Calculated properties

At the r2SCAN+rVV10 level, tetragonal Hg4Te3S (space group P-4m2) shows a computed band gap of 0.0 eV.
At the DFT-HSE06 level, Ga4SnO7 (space group Pmn21) shows a computed least direct gap of 4.25 eV.
At the r2SCAN with the RPA's correction level, a neutral N vacancy in CaHfN2 (space group R-3m) shows an energy of a vacancy of N with the RPA's correction of 3.69 eV.
According to DFT-r2SCAN, the (10-11) surface of Ti11IrB24 (space group R-3m) has a surface energy of 2.8 J/m2.
According to DFT-PBEsol, hexagonal Ta2V3Si (space group P6_3/mmc) has a shear modulus of 82 GPa and a Young's modulus of 217 GPa.
According to DFT-PBEsol, a (105)-oriented surface of orthorhombic Sc4HfN5 (space group Immm) has a surface energy of 1.5 J/m2.
According to DFT-r2SCAN, Ba2YTi3O8 (space group P4/mmm) has a surface energy of the lowest termination of the easiest face of 0.47 J/m².
According to DFT-r2SCAN, rhombohedral BiInS2 (space group R-3m) has a formation energy of -0.4 eV/atom.
At the r2SCAN+U, scaled to measurement level, tetragonal Ca3Al2O6 (space group I4/mmm) shows an energy of Mn²⁺'s emission from r2SCAN+U of 1.63 eV.
According to r2SCAN+rVV10, with faces that a learned potential relaxed and DFT didn't, hexagonal Y10Sb3Te3 (space group P-62m) (face: (0 0 1)) has a formation energy of a 5 nm particle, from slabs that a learned potential relaxed and DFT didn't of -0.905 eV per atom.
According to r2SCAN+rVV10, a (101)-oriented surface of tetragonal ZrNbAl6 (space group P4/mmm) has a surface energy of 2.0 J/m2.
According to r2SCAN+rVV10, Li2MgSiO4 (space group Pc) has a density of 2.67 g/cm³, an energy above competing phases of -18 meV/atom and a cohesive energy of 5.50 eV/atom.
At the DFT-r2SCAN level, a (11-22)-oriented surface of hexagonal Nb5Ga4 (space group P6_3/mcm) shows a surface energy of 2.1 J/m2.
According to the study of adsorption in HSE06+D4 (starting from r2SCAN's structures), a (011)-oriented surface of orthorhombic Th2Ni5Rh5 (space group Pmmm) has an adsorption energy of N by HSE06+D4 of -0.60 eV, an adsorption energy of O by HSE06+D4 of -1.68 eV and an adsorption energy of N less that of O by HSE06+D4 of 1.087 eV.
According to r2SCAN+rVV10, KLa5Se8 (space group I-4) has a density of 5.97 g/cm³, an energy above competing phases of -10 meV/atom and a cohesive energy of 5.40 eV/atom.
Experiment gives BeGeN2 (Pmc21) a band gap of 4.9 eV (powder, diffuse reflectance). According to DD-r2SCANH with spin-orbit coupling, BeGeN2 (space group Pna21) has a computed band gap of 5.8 eV.
At the DFT-r2SCAN level, L12 CrPd3 shows a formation energy of -0.2 eV/atom.
At the PET-MAD scaled to r2SCAN+rVV10, in a cluster expansion on structures that the potential relaxed and DFT didn't level, rock-salt PbTe (space group Fm-3m) (pair: Pb Te) (remark: or higher) shows a disordering temperature by a learned potential's cluster expansion, scaled to DFT of 4000 K and a temperature of full disorder by a learned potential's cluster expansion, scaled to DFT of 4000 K.
According to DFT-r2SCAN, hexagonal Ti7Sn4 (space group P6_3/mmc) (remark: the magnetic order is undecided) has a net magnetic moment of 0.1 μB/atom.
At the DFT-r2SCAN level, orthorhombic NbMnB3 (space group Cmcm) shows a bulk modulus of 258 GPa.
At the r2SCAN+rVV10 level, triclinic Ce2Ag5CdTe6 (space group P1) shows a net magnetic moment of 0.2 μB/atom.
At the DFT-r2SCAN level, Zr4GaC3 (space group P63/mmc) shows an elongation of the equilibrium shape of 1.13, a flatness of the equilibrium shape of 1, a share of the equilibrium shape on its main form of face of 56.5 %, a mean surface energy of the equilibrium shape of 2.08 J/m², a formation energy of a 5 nm particle of -0.684 eV per atom and a sphericity of the equilibrium shape of 0.91.
According to DFT-r2SCAN, tetragonal Ti4Ni4Ge7 (space group I4/mmm) has a density of 7.41 g/cm³, an energy above competing phases of 83 meV/atom, a cohesive energy of 4.82 eV/atom and a states at Fermi level of 0.54 per eV per atom.
According to derived from HSE06, and from the study of doping limits (r2SCAN+rVV10, against HSE06's band edges), orthorhombic CsNdCdTe3 (space group Cmcm) has a span between the two doping limits of 1.90 eV.
According to r2SCAN, by a search for non-collinear orders, orthorhombic FeN2 (space group Pnnm) has a net moment with spins free to turn of 1.88 μB per formula unit.
According to DFT-r2SCAN, a (110)-oriented surface of tetragonal Ho2Cu2Zn (space group P4/mbm) has a surface energy of 1.3 J/m2.
According to DFT-r2SCAN, a (121)-oriented surface of tetragonal Mn2Ga3 (space group P4/m) has a surface energy of 0.9 J/m2.
According to band alignment in G0W0 (on r2SCAN's bands), a (001)-oriented surface of inverse spinel MgIn2O4 (space group P4_122) (against: water) (remark: about 0.4 eV more on a face of like energy) has an ionisation energy by G0W0 of 7.68 eV, an electron affinity by G0W0 of 4.04 eV and a margin for making oxygen at pH 7 by G0W0 of 2.43 eV.
According to DFT-r2SCAN, cubic Ti6Fe7Al17 (space group Fm-3m) has a formation energy of -0.4 eV/atom.
At the r2SCAN+U level, monoclinic NiSn(BO3)2 (space group P2/c) shows a density of 5.14 g/cm³ and an energy above competing phases of 30 meV/atom.
According to HSE06 with spin-orbit coupling, monoclinic BiAuO2 (space group C2/c) has a computed band gap of 1.1 eV.
According to DFT-r2SCAN, a (100)-oriented surface of orthorhombic Ta3Nb2Ru (space group Imma) has a surface energy of 2.6 J/m2.